Simulation summary

We ran MACE-MPA-0 (machine-learned potential) on Zr2Ga (I4/mcm, tetragonal) and found that its cell volume per atom is 20.3 Å³/atom. In experiments on it, the volume is 20.39 Å³/atom (diffraction).
When K2Ni4TeSe3 (Amm2, orthorhombic) is calculated with PBEsol, the cell volume per atom is 20.2 Å³/atom.